DFT results

[DFT (r2SCAN)] CoGe₂ (space group Cmce), -1% axial strain in the [100] direction: lattice parameter a = 10.68 angstrom, lattice parameter b = 5.615 angstrom, c-axis lattice parameter = 5.616 angstrom, theoretical density = 8.054 g/cc, average nearest-neighbor distance ⟨d_NN⟩ = 2.443 angstrom, shortest Co–neighbor distance in the first coordination shell = 2.436 angstrom; vs measured: unstrained CoGe2 (face-centered orthorhombic): density = 7.5 g/cm³
[DFT (r2SCAN)] Co2Au6Ni (space group Fmmm) (remark: doubtful: two programs disagree under PBEsol): lattice parameter a = 4.082 angstrom, c-axis lattice parameter = 11.88 angstrom
[DFT-PBEsol] Mn₃Pt₅ (space group P2/m), +1% (001) biaxial strain: lattice parameter a = 5.477 angstrom, lattice parameter b = 3.896 angstrom, c-axis lattice parameter = 5.399 angstrom, theoretical density = 16.44 g/cc, average nearest-neighbor distance ⟨d_NN⟩ = 2.674 angstrom, shortest Mn–neighbor distance in the first coordination shell = 2.657 angstrom
[DFT-PBEsol] Ru₂Ir₃Co (space group Amm2): lattice parameter a = 4.258 angstrom, lattice parameter b = 2.694 angstrom, c-axis lattice parameter = 13.88 angstrom, theoretical density = 17.47 g/cc, average nearest-neighbor distance ⟨d_NN⟩ = 2.604 angstrom, shortest Ir–neighbor distance in the first coordination shell = 2.576 angstrom
[DFT (r2SCAN)] BaTi2O5 (space group Pnma), +1.6% uniaxial strain along [010]: lattice parameter a = 10.21 angstrom, lattice parameter b = 3.987 angstrom, c-axis lattice parameter = 10.87 angstrom, theoretical density = 4.702 g/cc, average nearest-neighbor distance ⟨d_NN⟩ = 1.940 angstrom, shortest Ba–neighbor distance in the first coordination shell = 2.726 angstrom; vs measured: BaTi2O5 (Pnma): a = 10.238, b = 3.927, c = 10.928 Å (diffraction, on the paper's own axes); unstrained BaTi2O5 (monoclinic, C2): density = 5.2 g/cm³ (single crystal)
[hybrid DFT (HSE06)] KTlBa2Br6 (space group R3): lattice parameter a = 8.339 angstrom, c-axis lattice parameter = 21.72 angstrom, theoretical density = 3.799 g/cc, average nearest-neighbor distance ⟨d_NN⟩ = 3.232 angstrom
[hybrid DFT (HSE06)] Ba₄PBiO (space group I4mm): lattice parameter a = 5.165 angstrom, c-axis lattice parameter = 18.33 angstrom, theoretical density = 5.468 g/cc, average nearest-neighbor distance ⟨d_NN⟩ = 2.893 angstrom
[DFT (r2SCAN)] WNi₃ (space group P6₃/mmc), +1.2% (112̄0) biaxial strain: lattice parameter a = 5.072 angstrom, c-axis lattice parameter = 4.291 angstrom, theoretical density = 12.64 g/cc, average nearest-neighbor distance ⟨d_NN⟩ = 2.491 angstrom, shortest Ni–neighbor distance in the first coordination shell = 2.486 angstrom, largest Ni–ligand distance in the first coordination shell = 2.602 angstrom
[rVV10] MnGeSe₄ (space group C2/m), ISPIN = 1: lattice parameter a = 12.52 angstrom, lattice parameter b = 3.597 angstrom, c-axis lattice parameter = 6.562 angstrom, theoretical density = 5.789 g/cc, average nearest-neighbor distance ⟨d_NN⟩ = 2.462 angstrom
[DFT (r2SCAN)] Cu7PtAu (space group Imm2), +2.4% biaxial strain in the (100) plane: lattice parameter a = 2.662 angstrom, lattice parameter b = 8.091 angstrom, c-axis lattice parameter = 10.89 angstrom, theoretical density = 11.85 g/cc, average nearest-neighbor distance ⟨d_NN⟩ = 2.562 angstrom, shortest Au–neighbor distance in the first coordination shell = 2.662 angstrom
[DFT (r2SCAN)] IrAlO4 (space group I41md), at 5 GPa: lattice parameter a = 6.228 angstrom, c-axis lattice parameter = 5.950 angstrom, theoretical density = 8.151 g/cc, average nearest-neighbor distance ⟨d_NN⟩ = 1.879 angstrom, shortest Ir–neighbor distance in the first coordination shell = 1.908 angstrom, largest Ir–ligand distance in the first coordination shell = 1.969 angstrom
[DFT-PBEsol] double perovskite Ba₂ErNbO₆: lattice parameter a = 8.385 angstrom, theoretical density = 7.108 g/cc, average nearest-neighbor distance ⟨d_NN⟩ = 2.205 angstrom; vs measured: a = 8.419 Å (experimental value quoted from Saines)
[r2SCAN+D3(BJ)] ZrSe₃ (space group Cmcm), -3% (010) biaxial strain: lattice parameter a = 5.264 angstrom, lattice parameter b = 19.34 angstrom, c-axis lattice parameter = 3.647 angstrom, theoretical density = 5.871 g/cc, average nearest-neighbor distance ⟨d_NN⟩ = 2.541 angstrom, shortest Zr–neighbor distance in the first coordination shell = 2.725 angstrom
[DFT (r2SCAN)] In4GaSb5 (space group R-3m): lattice parameter a = 4.271 angstrom, c-axis lattice parameter = 51.81 angstrom, theoretical density = 6.925 g/cc, average nearest-neighbor distance ⟨d_NN⟩ = 2.987 angstrom
[DFT-PBEsol] Mn₃IrRhSe₈ (space group Cm), under an applied pressure of 2 GPa (remark: not the ground state): lattice parameter a = 11.78 angstrom, lattice parameter b = 7.087 angstrom, c-axis lattice parameter = 5.876 angstrom, theoretical density = 7.619 g/cc, average nearest-neighbor distance ⟨d_NN⟩ = 2.439 angstrom, shortest Ir–neighbor distance in the first coordination shell = 2.424 angstrom
[DFT (r2SCAN)] Ba2SrLu4O9 (space group R32), at 20 GPa: lattice parameter a = 5.737 angstrom, c-axis lattice parameter = 23.70 angstrom, theoretical density = 8.895 g/cc, average nearest-neighbor distance ⟨d_NN⟩ = 2.169 angstrom, shortest Ba–neighbor distance in the first coordination shell = 2.605 angstrom, largest Ba–ligand distance in the first coordination shell = 2.722 angstrom
[r2SCAN+D3(BJ)] NbTiMoS₆ (space group P3m1), +1% (0001) biaxial strain: lattice parameter a = 3.309 angstrom, c-axis lattice parameter = 18.01 angstrom, theoretical density = 4.173 g/cc, average nearest-neighbor distance ⟨d_NN⟩ = 2.442 angstrom, shortest Ti–neighbor distance in the first coordination shell = 2.427 angstrom, largest Ti–ligand distance in the first coordination shell = 2.428 angstrom
[DFT (r2SCAN)] Zr₅Ru₄Co (space group P4/mmm), under an applied pressure of 9 GPa: lattice parameter a = 3.207 angstrom, c-axis lattice parameter = 15.84 angstrom, theoretical density = 9.369 g/cc, average nearest-neighbor distance ⟨d_NN⟩ = 2.759 angstrom, shortest Zr–neighbor distance in the first coordination shell = 2.722 angstrom, largest Zr–ligand distance in the first coordination shell = 3.207 angstrom
[DFT-PBEsol] Fe₃PtPd₂Ni₂ (space group Amm2), +0.5% (010) biaxial strain: lattice parameter a = 2.644 angstrom, lattice parameter b = 14.68 angstrom, c-axis lattice parameter = 5.218 angstrom, theoretical density = 11.36 g/cc, average nearest-neighbor distance ⟨d_NN⟩ = 2.512 angstrom, shortest Fe–neighbor distance in the first coordination shell = 2.452 angstrom
[DFT (r2SCAN)] MgCu₂GeTe₄ (space group Amm2): lattice parameter a = 4.401 angstrom, lattice parameter b = 8.651 angstrom, c-axis lattice parameter = 12.05 angstrom, theoretical density = 5.319 g/cc, average nearest-neighbor distance ⟨d_NN⟩ = 2.591 angstrom
[DFT (r2SCAN)] CoIn₈ (space group P6̄2m): lattice parameter a = 7.791 angstrom, c-axis lattice parameter = 4.017 angstrom, theoretical density = 7.688 g/cc, average nearest-neighbor distance ⟨d_NN⟩ = 2.804 angstrom, shortest In–neighbor distance in the first coordination shell = 2.722 angstrom, largest In–ligand distance in the first coordination shell = 3.225 angstrom
[DFT (r2SCAN)] Mn₅Si₃ (space group P6₃/mcm), +0.5% (0001) biaxial strain: lattice parameter a = 6.711 angstrom, c-axis lattice parameter = 4.516 angstrom, theoretical density = 6.768 g/cc, average nearest-neighbor distance ⟨d_NN⟩ = 2.292 angstrom, shortest Mn–neighbor distance in the first coordination shell = 2.258 angstrom, largest Mn–ligand distance in the first coordination shell = 2.844 angstrom; vs measured: unstrained Mn5Si3 (D8_8, P63/mcm): a = 6.9, c = 4.8 Å; unstrained Mn5Si3 (P63/mcm): density = 6.02 g/cm³ (X-ray)
[r2SCAN+D3(BJ)] NbS₂ (space group P6₃/mmc), P63/mmc starting geometry: lattice parameter a = 3.351 angstrom, c-axis lattice parameter = 23.57 angstrom, theoretical density = 4.549 g/cc, average nearest-neighbor distance ⟨d_NN⟩ = 2.472 angstrom, min. NN distance for Nb = 2.468 angstrom; vs measured: NbS2 (R3m): density = 4.54 g/cm³
[DFT (r2SCAN)] kyanite (Al₂SiO₅), -1.2% (100) biaxial strain: lattice parameter a = 5.596 angstrom, lattice parameter b = 7.037 angstrom, c-axis lattice parameter = 7.756 angstrom, theoretical density = 3.737 g/cc, average nearest-neighbor distance ⟨d_NN⟩ = 1.709 angstrom, shortest Al–neighbor distance in the first coordination shell = 1.804 angstrom; vs measured: Al2SiO5 (P-1): a = 7.126, b = 7.852, c = 5.572 Å (single crystal, single-crystal X-ray diffraction, on the paper's own axes); unstrained Al2SiO5 (kyanite, P-1): density = 3.6 g/cm³ (from specific gravity)
[DFT (r2SCAN)] KRuO3 (space group R-3), +3% biaxial strain in the (0001) plane: lattice parameter a = 5.534 angstrom, c-axis lattice parameter = 16.96 angstrom, theoretical density = 4.167 g/cc, average nearest-neighbor distance ⟨d_NN⟩ = 2.102 angstrom, shortest Ru–neighbor distance in the first coordination shell = 1.970 angstrom, largest Ru–ligand distance in the first coordination shell = 1.973 angstrom
[DFT (r2SCAN)] SnHg2Zn3Se6 (space group C2): lattice parameter a = 6.846 angstrom, lattice parameter b = 11.81 angstrom, c-axis lattice parameter = 6.830 angstrom, theoretical density = 7.577 g/cc, average nearest-neighbor distance ⟨d_NN⟩ = 2.672 angstrom, angle β between the conventional lattice vectors a and c = 109.1 deg
[DFT (r2SCAN)] TiVB₂ (space group P2₁/c): lattice parameter a = 5.975 angstrom, lattice parameter b = 4.447 angstrom, c-axis lattice parameter = 5.893 angstrom, theoretical density = 5.109 g/cc, average nearest-neighbor distance ⟨d_NN⟩ = 2.020 angstrom, angle β between the conventional lattice vectors a and c = 90.00 deg
[DFT (r2SCAN)] Au6Sn2Bi3Sb (space group Amm2), -1.6% uniaxial strain along [001]: lattice parameter a = 5.807 angstrom, lattice parameter b = 5.802 angstrom, c-axis lattice parameter = 17.21 angstrom, theoretical density = 12.41 g/cc, average nearest-neighbor distance ⟨d_NN⟩ = 2.823 angstrom, shortest Bi–neighbor distance in the first coordination shell = 2.853 angstrom
[DFT (r2SCAN)] WSi (space group P2₁3): lattice parameter a = 4.863 angstrom, theoretical density = 12.24 g/cc, average nearest-neighbor distance ⟨d_NN⟩ = 2.433 angstrom
[DFT (r2SCAN)] Sc₃S₄ (space group C2/m): lattice parameter a = 12.23 angstrom, lattice parameter b = 3.684 angstrom, c-axis lattice parameter = 6.408 angstrom, theoretical density = 3.087 g/cc, average nearest-neighbor distance ⟨d_NN⟩ = 2.564 angstrom, angle β between the conventional lattice vectors a and c = 101.3 deg
[r2SCAN+D3(BJ)] TiPt₂S₅Se (space group Cm), -0.75% axial strain in the [100] direction: lattice parameter a = 12.69 angstrom, lattice parameter b = 3.522 angstrom, c-axis lattice parameter = 7.999 angstrom, theoretical density = 6.484 g/cc, average nearest-neighbor distance ⟨d_NN⟩ = 2.380 angstrom, shortest Ti–neighbor distance in the first coordination shell = 2.334 angstrom
[DFT (r2SCAN)] In₃GaP₄ (space group R3̄m), under an applied pressure of 6 GPa: lattice parameter a = 3.744 angstrom, c-axis lattice parameter = 36.76 angstrom, theoretical density = 6.008 g/cc, average nearest-neighbor distance ⟨d_NN⟩ = 2.629 angstrom